Simulation summary

| crystal | space group | case | theory | remark | computed energy band gap [eV] | experiment |
|---|---|---|---|---|---|---|
| BiTeF | P6₃mc | - | SOGGA | - | 0.96 | - |
| Na4CuI5 | Immm | - | evGW0@r2SCAN | - | 3.56 | - |
| Ag₅La | P6/mmm | - | WC | - | 0.00 | - |
| Sb2S2Se | R-3m | -2.25% biaxial strain in the (0001) plane, other dimensions held | TASK | - | 1.12 | Sb2S2Se (alloy, Pnma): band gap 1.42 eV (film, optical transmission) |
| α-zirconium | - | - | vdW-DF-C09 | - | 0.00 | band gap 0 eV (hexagonal, a metal, no gap) |
| Ga₂GeTe | I4̄2d | +3% biaxial strain in the (001) plane | WC | - | 0.00 | - |
| Mg2Cd2STe3 | Cm | - | HSEsol | - | 2.05 | - |
| D022 vanadium trialuminide | I4/mmm | -0.5% biaxial strain in the (110) plane | DFT-LDA | - | 0.00 | - |
| GaIr₇ | Fm3̄m | - | HSEsol | - | 0.00 | - |
| chromium(IV) oxide | R3m | - | rVV10 | doubtful: the gap is so narrow that the bands may be crossed or inverted | 0.05 | - |
| K₂RbNaOI₂ | I4mm | - | r²SCAN | - | 1.77 | - |
| geikielite (MgTiO3) | R-3 | -1.2% uniaxial strain along [1-100] | N12 | - | 3.42 | unstrained MgTiO3 (geikielite, R-3): band gap 3.7 eV |
| Na₂CsSbSe₃S | Cm | - | HSE | - | 2.75 | - |
| InVO4 | Cmcm | -1.5% biaxial strain in the (100) plane | DD-r2SCANH | - | 5.84 | - |
| K₅H₃F₂ | C2/m | - | HSE | - | 5.02 | - |
| PtTi₂S₄Se₂ | P3m1 | on the lattice of Hf2PtS4Se2 | HSE06+D3(BJ) | - | 0.43 | - |
| AlCoTi | I4mm | -0.5% uniaxial strain along [001] | HISS | - | 0.00 | - |
| scheelite scandium orthovanadate | - | -0.75% biaxial strain in the (001) plane | MS-B86bl | - | 2.63 | unstrained ScVO4 (I41/amd): optical gap 3.49 eV (77 K, lowest band of the luminescence excitation spectrum) |
| ZrNbN | P4/nmm | on the lattice of NbMoN | HSE | - | 0.00 | - |
| dicesium oxide | Fm3̄m | on the lattice of Rb2O | HSE | - | 3.08 | unstrained Cs2O (R-3m): optical gap 1.65 eV (an indirect edge, at 4.2 K, by optical absorption) |
| K₂RbAgOI₂ | I4mm | - | DD-RSH-CAM | - | 4.75 | - |
| Pd6CuAg2Zn3 | P-1 | - | GGA-PBEsol | - | 0.00 | - |
| zirconium disulphide | C2/m | - | evGW0@r2SCAN | - | 1.95 | ZrS2 (C6, P-3m1): band gap 1.68 eV (indirect) |
| SnIn2Se4 | R-3m | - | r²SCAN | - | 0.00 | - |
| AlInP₂ | P4̄m2 | +1% biaxial strain in the (110) plane | DD-RSH-CAM | - | 2.16 | In0.5Al0.5P (zincblende random alloy, F-43m): smallest direct gap 2.6 eV (film, low-temperature optical absorption) |
| Ni₆Pt₂PdMn₃ | C2/m | - | HSE03 | - | 0.00 | - |
| WV | P4/nmm | - | HSE | - | 0.00 | - |
| Cs2TaNbO6 | Amm2 | - | r²SCAN | - | 3.58 | - |
| SnIn₂ZnO₆ | R3̄ | - | HSE | - | 2.83 | - |
| zinc-blende CdSe | F-43m | +2.4% biaxial strain in the (110) plane | HSEsol | - | 1.14 | unstrained CdSe (sphalerite, F-43m): band gap 1.7 eV (300 K, direct) |
| RuSr₂H₆ | Fm3̄m | - | QSGW | - | 4.58 | - |
| SnTa₃ | Pm3̄n | -1.5% uniaxial strain along [111] | HSE | - | 0.00 | unstrained SnTa3 (A15, Pm-3n): band gap 0 eV (a metal, no gap) |